Simulation summary

At the PET-MAD-S 1.6 (machine-learned potential) level, InGaSe2 [P4/mmm] shows a lowest q = 0 optical phonon frequency ν$_{opt}$ (minus sign if imaginary) of -38.53 cm^-1.
According to HSE06@PBE, a two-dimensional crystal of SnSb$_2$Te$_4$ (+1.5% biaxial strain in its plane) has an ionization potential (IP) of 5.2 eV.
According to MACE-MPA-0 (machine-learned potential), a two-dimensional crystal of MoReS$_4$ (-0.5% uniaxial strain along a shortest lattice vector) (remark: without LO-TO splitting) has an ω$_{max}$(Γ) of 439 cm^-1.
At the SCAN level, Mo2Ga5 [P4/mbm] shows a density of states within about 0.4 eV of the Fermi energy of 0.442 states/eV per atom.
According to HSEsol, lanthanum niobate [P$\bar{4}$m2, no. 115] has a calculated lowest direct bandgap of 3.358 eV. When LaNbO4 (monoclinic fergusonite, C2/c) is measured, the band gap is 4.35 eV (powder, UV-vis diffuse reflectance).
At the SevenNet-0 (machine-learned potential) level, NbMoN$_2$ [P$\bar{6}$m2, no. 187] (-1% biaxial strain in the (0001) plane) shows a total energy per atom referenced to zero strain of 3.318 meV atom⁻¹ and an average in-plane stress (tensile positive) of -5.132 GPa.
According to HSE06@PBE, GaF3 [R-3c] has a calculated electronic band gap of 7.3 eV. Experiment gives GaF3 (R-3c) a band gap of 9.6 eV (rhombohedral).
According to GW (G0W0 from PBE), C [Fd-3m] (+0.5% biaxial strain in the (001) plane) has a calculated lowest direct bandgap of 7.245 eV. In the lab, unstrained C (diamond, Fd-3m) shows a smallest direct gap of 7.4 eV (300 K).
At the DFT-r2SCAN level, AgCuCl$_2$ [R$\bar{3}$m, no. 166] (remark: doubtful: it includes the strain energy of another functional's geometry) shows a formation energy of -0.5 eV atom⁻¹.
At the DFT-PBEsol level, tantalum mononitride [P6$_3$/mmc, no. 194] (on the lattice of TcN) shows a density of states within about 0.2 eV of the Fermi energy of 0.217 states/eV per atom and a ⟨v$_F$⟩ of 5.465 10⁵ m/s.
According to rev-vdW-DF2, CsScBr$_2$Cl [P4/mmm, no. 123] (+2.25% biaxial strain in the (110) plane, other dimensions held) has a density of states within about 0.2 eV of the Fermi energy of 0.639 states/eV per atom, a total energy per atom referenced to zero strain of 6.121 meV atom⁻¹ and an average in-plane stress (tensile positive) of 1.576 GPa.
According to EAM (force field), Co4Ni3Cu [Pmmm] (at 4 GPa) has a V/N of 11 A^3/atom.
At the DFT-PBEsol level, SrIn$_2$P$_2$ [P6$_3$/mmc, no. 194] (-3% uniaxial strain along [0001]) (remark: doubtful: the gap is so narrow that the bands may be crossed or inverted) shows a calculated electronic band gap of 0.1 eV.
According to PBEsol+D3(BJ), ordered Mg$_3$Sb$_{1.5}$As$_{0.5}$ [R$\bar{3}$m, no. 166] has a calculated lowest direct bandgap of 0.217 eV.
According to DFT-PBE, Cu$_3$CSe [Pmmm, no. 47] has a formation energy of 0.5 eV atom⁻¹.
At the PBE+D3(BJ) level, ordered Hf$_{0.5}$Ti$_{0.5}$Se$_2$ [C2/m, no. 12] (-2.25% biaxial strain in the (001) plane, other dimensions held) shows a mean NN distance of 2.569 Å, a shortest bond length from Hf to its first coordination sphere of 2.625 Å and a maximum distance from Hf to its first-shell neighbors of 2.632 Å.
According to DFT (LDA), Li2ClBr [R-3m] (+2.25% shear strain between [1-100] and [0001]) has a calculated lowest direct bandgap of 5.160 eV.
At the PBE+rVV10L level, a two-dimensional crystal of ordered Zr$_{0.25}$Hf$_{0.75}$S$_2$ (on the lattice of ZrPb3S8) shows an E$_{vac}$ − E$_{CBM}$ of 5.1 eV.
According to optB88-vdW, rocksalt lanthanum monosulfide [Fm$\bar{3}$m, no. 225] has an elastic tensor component C$_{44}$ of 22.42 GPa, a ν (Hill average) of 0.289, a longitudinal acoustic velocity (polycrystalline average) of 4.978 km s⁻¹, a transverse wave speed c$_T$ in a polycrystalline solid of 2.710 km s⁻¹ and a Debye temperature derived from elastic moduli of 304.8 K. When it is measured, the Debye temperature is 276 K (calorimetric, low-temperature specific heat).
At the r²SCAN+D3(BJ) level, Ga$_6$Se$_5$S [Cm, no. 8] shows a mass density of 4.875 g/cm3, a mean NN distance of 2.417 Å, a unit-cell edge length a of 19.27 Å, a unit-cell edge length b of 3.726 Å, a cell parameter along the c axis of 9.068 Å and a lattice angle β of the conventional cell of 117.8 deg.
At the revPBE level, FeCoB$_2$ [P2$_1$/m, no. 11] shows a magnetic moment of 0.3 μ_B/atom.
According to GFN1-xTB (tight binding), In$_2$GaAlN$_4$ [Cm, no. 8] (+2% uniaxial strain along [100]) has a total energy per atom referenced to zero strain of 1.799 meV atom⁻¹ and a σ$_{uniaxial}$ (tensile > 0) of 1.966 GPa.
At the PBE0 level, B$_2$AlP$_2$As [P3m1, no. 156] (+2.4% uniaxial strain along [0001]) shows a calculated electronic band gap of 1.7 eV.
At the PET-OMAD-S (machine-learned potential) level, HfTaNb$_2$N$_4$ [P2/m, no. 10] (at 5 GPa) shows a V/N of 11 A^3/atom.